Within HSE, LaSc2In3Te6 (Cm) is found to have an average volume per atom of 33.6 Å³ per atom. Within GGA-PBEsol, rhombohedral In4PAs2Sb (R3m, No. 160) is found to have an average volume per atom of 29.0 Å³ per atom. Within r²SCAN, orthorhombic ScGaAlN3 (Imm2, No. 44) (-0.75% uniaxial strain along [010]) is found to have an average volume per atom of 9.8 Å³ per atom. Within HSE, beta-Zn2P2O7 is found to have an average volume per atom of 10.9 Å³ per atom. When Zn2P2O7 (C2/c) is measured, the volume is 11.02 Å³/atom (350 K, diffraction). orthorhombic KGaSe3 (Cmc21, No. 36) was studied in HSE, where its average volume per atom equals 27.5 Å³ per atom. trigonal VNb3CN3 (P3m1, No. 156) was studied in r²SCAN, where its average volume per atom equals 10.5 Å³ per atom. Within r²SCAN, Ba2MgS2Br2 (I4/mmm) (-2% biaxial strain in the (100) plane) is found to have an average volume per atom of 28.6 Å³ per atom. tetragonal HfNb2N (P4/nmm, No. 129) was studied in HSE, where its average volume per atom equals 15.0 Å³ per atom. hexagonal Ti (P6/mmm, No. 191) was studied in HSE, where its average volume per atom equals 16.9 Å³ per atom. Measurements on Ti (P63/mmc) find a volume of 17.66 Å³/atom (diffraction). Within r2SCAN+rVV10, tetragonal MoNbAl2 (P4/mmm, No. 123) is found to have an average volume per atom of 15.8 Å³ per atom. Within PET-OMat-S (machine-learned potential), orthorhombic BaCu2HfS4 (I222, No. 23) is found to have an average volume per atom of 24.5 Å³ per atom. Within PBEsol+D3(BJ), Ca3SiO (Imma) is found to have an average volume per atom of 19.4 Å³ per atom. Experimentally, Ca3SiO (Pnma) has a volume of 20.98 Å³/atom (diffraction).